DFT-PBE predicts that rhombohedral Nb₂CN [R3̄m, #166] has a mean density of states in a window of roughly ±0.2 eV centred on E_F of 0.312 states/eV per atom and a mean Fermi velocity ⟨v_F⟩ of 7.344 10⁵ m/s.
PBEsol+D3(BJ) gives a (100) slab of tetragonal SrCu₂Sb₂ [P4/nmm, #129] (film 9.0 angstroms in thickness) a mean density of states in a window of roughly ±0.2 eV centred on E_F of 0.429 states/eV per atom.
DFT-PBEsol predicts that a (001) slab of rutile tungsten dioxide [P4₂/mnm, #136] (film 5.3 angstroms in thickness) has a mean density of states in a window of roughly ±0.2 eV centred on E_F of 0.187 states/eV per atom.
PBE+D3(BJ) gives a (100) slab of tetragonal AgCuIn₄ [I422, #97] (film 10.2 angstroms in thickness) (remark: doubtful) a mean density of states in a window of roughly ±0.2 eV centred on E_F of 0.449 states/eV per atom.
optB88-vdW predicts that a 2D sheet of monoclinic NbMoS₄ [Cm, #8] (3-layer stack) has a mean density of states in a window of roughly ±0.2 eV centred on E_F of 0.505 states/eV per atom.
WC predicts that a (001) slab of cubic cobalt [Fm3̄m, #225] (film 3.5 angstroms in thickness) has a mean density of states in a window of roughly ±0.2 eV centred on E_F of 1.241 states/eV per atom, a spin polarization P close to the Fermi level of -73.94 % and a largest local magnetic moment (spin contribution) of 1.802 μB.
DFT-r2SCAN predicts that Pt2Mo-type VNi2 [Immm] has a mean density of states in a window of roughly ±0.2 eV centred on E_F of 0.812 states/eV per atom and a mean Fermi velocity ⟨v_F⟩ of 3.653 10⁵ m/s.
DFT-PBEsol gives orthorhombic ZrTiN₂ [Pmmn, #59] a mean density of states in a window of roughly ±0.2 eV centred on E_F of 0.375 states/eV per atom.
DFT (LDA) gives a (110) slab of orthorhombic ZrTiSi₄ [F222, #22] (film 8.5 angstroms in thickness) a mean density of states in a window of roughly ±0.2 eV centred on E_F of 0.619 states/eV per atom.
DFT-PBEsol predicts that Ni [Fm-3m] has a mean density of states in a window of roughly ±0.2 eV centred on E_F of 1.648 states/eV per atom, a mean Fermi velocity ⟨v_F⟩ of 2.857 10⁵ m/s, a spin polarization P close to the Fermi level of -79.51 % and a largest local magnetic moment (spin contribution) of 0.628 μB. When it is measured, the ordered moment is 0.6 μB (for Ni, reduced to saturation at 0 K).
rev-vdW-DF2 gives a 2D sheet of orthorhombic TiSnSe₄ [Pmn2₁, #31] (1-layer-thick film) a mean density of states in a window of roughly ±0.2 eV centred on E_F of 0.240 states/eV per atom.
DFT-PBE predicts that the (110) surface of Heusler TiAlRu2 [Fm-3m] (4.3 Å film) has a mean density of states in a window of roughly ±0.2 eV centred on E_F of 1.113 states/eV per atom.
DFT-r2SCAN predicts that orthorhombic TiW [Cmmm, #65] has a mean density of states in a window of roughly ±0.2 eV centred on E_F of 1.312 states/eV per atom and a mean Fermi velocity ⟨v_F⟩ of 4.153 10⁵ m/s.
PW91 predicts that CuGaS2 [Pmn21] has a mean density of states in a window of roughly ±0.2 eV centred on E_F of 0.024 states/eV per atom.
DFT-PBE predicts that a (112̄0) slab of rhombohedral TaSiC₂ [R3m, #160] (film 9.6 angstroms in thickness) has a mean density of states in a window of roughly ±0.2 eV centred on E_F of 0.235 states/eV per atom.
DFT-PBE predicts that a (001) slab of orthorhombic Ni₂CuSn [Cmcm, #63] (film 8.6 angstroms in thickness) has a mean density of states in a window of roughly ±0.2 eV centred on E_F of 0.604 states/eV per atom.
DFT-PBEsol gives tetragonal protactinium diantimonide [P4/nmm, #129] a mean density of states in a window of roughly ±0.2 eV centred on E_F of 1.182 states/eV per atom, a Voigt–Reuss–Hill shear modulus of 45.41 GPa, an E_Hill of 117.0 GPa, a C11 of 147.5 GPa, a C12 of 90.60 GPa and a C13 of 55.05 GPa.
DFT-r2SCAN gives a (112̄0) slab of Nb₂SC MAX phase (film 4.9 angstroms in thickness) a mean density of states in a window of roughly ±0.2 eV centred on E_F of 0.441 states/eV per atom.
revPBE+D3(BJ) gives hexagonal Cu₃Sn [P6₃/mmc, #194] a mean density of states in a window of roughly ±0.2 eV centred on E_F of 0.248 states/eV per atom.
DFT-PBEsol gives a (110) slab of L21 Co₂ZnGe (film 4.0 angstroms in thickness) a mean density of states in a window of roughly ±0.2 eV centred on E_F of 1.525 states/eV per atom.
DFT-PBE gives a (100) slab of tetragonal CaBe₂Ge₂ [P4/nmm, #129] (film 8.1 angstroms in thickness) (remark: doubtful: the k-mesh, or the interpolation on it, may be too coarse) a mean density of states in a window of roughly ±0.2 eV centred on E_F of 0.291 states/eV per atom.
DFT (LDA) predicts that a (112̄0) slab of WC-type molybdenum mononitride [P6̄m2, #187] (film 5.7 angstroms in thickness) has a mean density of states in a window of roughly ±0.2 eV centred on E_F of 0.466 states/eV per atom.
DFT-PBE predicts that a (110) slab of tetragonal Fe₄Co [I4/m, #87] (film 4.5 angstroms in thickness) has a mean density of states in a window of roughly ±0.2 eV centred on E_F of 1.169 states/eV per atom, a spin polarization P close to the Fermi level of -64.55 % and a largest local magnetic moment (spin contribution) of 2.904 μB.
DFT-PBE gives the (110) surface of LiRhAl2 [Fm-3m] (10.6 Å film) a mean density of states in a window of roughly ±0.2 eV centred on E_F of 0.421 states/eV per atom.
DFT-PBE predicts that a (100) slab of tetragonal CaNi₂As₂ [I4/mmm, #139] (film 6.2 angstroms in thickness) has a mean density of states in a window of roughly ±0.2 eV centred on E_F of 0.575 states/eV per atom.
DFT-PBEsol predicts that orthorhombic HfTiSi₄ [F222, #22] has a mean density of states in a window of roughly ±0.2 eV centred on E_F of 0.352 states/eV per atom.
PBEsol+D3(BJ) predicts that the (010) surface of InGaSb2 [Cm] (11.4 Å film) has a mean density of states in a window of roughly ±0.2 eV centred on E_F of 0.423 states/eV per atom.
DFT-PBE gives a (112̄0) slab of rhombohedral AuAg [R3̄m, #166] (film 8.8 angstroms in thickness) (remark: doubtful) a mean density of states in a window of roughly ±0.2 eV centred on E_F of 0.249 states/eV per atom.
DFT-PBE gives WC-type tungsten mononitride a mean density of states in a window of roughly ±0.2 eV centred on E_F of 0.519 states/eV per atom and a mean Fermi velocity ⟨v_F⟩ of 6.978 10⁵ m/s.
r2SCAN+rVV10 gives a (001) slab of fcc copper (film 10.7 angstroms in thickness) a mean density of states in a window of roughly ±0.2 eV centred on E_F of 0.277 states/eV per atom.
optB88-vdW predicts that a (100) slab of monoclinic Ag₃In [C2/m, #12] (film 5.0 angstroms in thickness) (remark: doubtful) has a mean density of states in a window of roughly ±0.2 eV centred on E_F of 0.398 states/eV per atom.
PBEsol+D3 gives a (110) slab of B2 MgAg (film 13.9 angstroms in thickness) a mean density of states in a window of roughly ±0.2 eV centred on E_F of 0.360 states/eV per atom.